First-principles data

* MgAl2Zr7N11 (space group Cm): r²SCAN, from the optical spectrum intraband plasma energy ħω_p 2.92 eV
* As2S3 (space group P21): r²SCAN+rVV10 mean atomic volume 25.0 Å³ per atom [expt.: As2S3 (P21/c): volume 23.14 Å³/atom (diffraction)]